When LaPdInGa₂ (No. 119) is calculated with HSE06, the theoretical band gap is 0.00 eV.
When MoVS₄ (No. 10) is calculated with HSE06+D3(BJ), the theoretical band gap is 0.00 eV.
When ordered W₀.₅Mo₀.₅O₃ (No. 160) (uniaxial strain ε = +1% along [0001]) is calculated with ωB97X, the theoretical band gap is 8.79 eV.
When AuPS₂ (No. 8) (+2.4% strain along [001], no Poisson relaxation) is calculated with HSE06+D3, the theoretical band gap is 0.95 eV.
When WReS₃Se (No. 156) is calculated with HSE06+D3(BJ), the theoretical band gap is 0.00 eV.
When AlAgZn (No. 187) (in the MgAgZn lattice) is calculated with HSE06, the theoretical band gap is 0.00 eV.
We ran M08-SO on Sn₃As₄ (No. 215) and found that its theoretical band gap is 2.33 eV.
We ran rVV10 on ordered ZrNbSn₀.₅Ge₀.₅ (No. 63) and found that its theoretical band gap is 0.00 eV.
When SrPtSb (P63/mmc) is calculated with LDA, the theoretical band gap is 0.00 eV.
When B7NP6 (I-4m2) is calculated with evGW0@r2SCAN, the theoretical band gap is 1.35 eV.
We ran HSE06 on M'-GdTaO₄ (+3% shear, axes [010] and [100]) and found that its theoretical band gap is 5.73 eV.
When Ge₄Si₃C (No. 6) is calculated with HSE06, the theoretical band gap is 0.00 eV.
We ran PBEsol on Ni₂AuZn (No. 65) and found that its theoretical band gap is 0.00 eV.
We ran LDA on K3Sb (P63/mmc) and found that its theoretical band gap is 0.42 eV. In experiments on it, the band gap is 1.1 eV (α).
We ran PBEsol on BaCaBeSb₂ (No. 36) (-1.6% biaxial strain parallel to (100)) (remark: doubtful: the gap is so narrow that the bands may be crossed or inverted) and found that its theoretical band gap is 0.08 eV.
When epsilon-Ag₃Sn (No. 59) (uniaxial strain ε = -1.5% along [010]) is calculated with r2SCAN, the theoretical band gap is 0.00 eV. In experiments on unstrained Ag3Sn (Pmmn), the band gap is 0 eV (a metal, no gap).
When LaHBrI (No. 186) is calculated with DD-PBE0, the theoretical band gap is 4.97 eV.
When Ga₂AlP₂As (No. 44) is calculated with PBEsol, the theoretical band gap is 1.37 eV.
When K2NiF4-type Ba2RuO4 (I4/mmm) is calculated with HSE06, the theoretical band gap is 0.00 eV.
When CaF₂ (No. 225) (uniaxial strain ε = +2% along [110]) is calculated with HISS, the theoretical band gap is 10.52 eV. When unstrained CaF2 (Fm-3m) is measured, the band gap is 12.0 eV (298 K).
When ZrSc₇Sn₄ (No. 121) is calculated with r2SCAN+SOC, the theoretical band gap is 0.00 eV.
We ran WC on VW (No. 227) (+0.75% biaxial strain parallel to (111)) and found that its theoretical band gap is 0.00 eV.
We ran HSE06 on Y₃C (No. 167) (in the Y₃O lattice) and found that its theoretical band gap is 0.00 eV.
When Rb₂PdF₃Cl (No. 38) (in the K₂PdF₃Cl lattice) is calculated with HISS, the theoretical band gap is 4.60 eV.
When Sc2InN3 (Pmmm) is calculated with r2SCAN, the theoretical band gap is 1.10 eV.
When chalcopyrite ZnSnAs₂ (No. 122) (-2.4% strain along [001], no Poisson relaxation) is calculated with evGW0@r2SCAN, the theoretical band gap is 0.72 eV. When unstrained ZnSnAs2 (I-42d) is measured, the band gap is 0.65 eV.
We ran HSE06 on KSbTe₂ (No. 99) and found that its theoretical band gap is 0.45 eV.
We ran HSE06 on Ag₃CuAl₂ (No. 156) and found that its theoretical band gap is 0.00 eV.
When MnNiAl (No. 129) is calculated with HSE06, the theoretical band gap is 0.00 eV.
When B₂PSb (No. 160) is calculated with DD-r2SCANH, the theoretical band gap is 0.92 eV.
We ran SCAN on FeB-type TiSi (No. 62) (-0.8% biaxial strain parallel to (100)) and found that its theoretical band gap is 0.00 eV. In experiments on unstrained TiSi (Pnma), the band gap is 0 eV (metallic, no gap).
When HfCuAl (No. 71) (in the HfCuZn lattice) is calculated with r2SCAN, the theoretical band gap is 0.00 eV.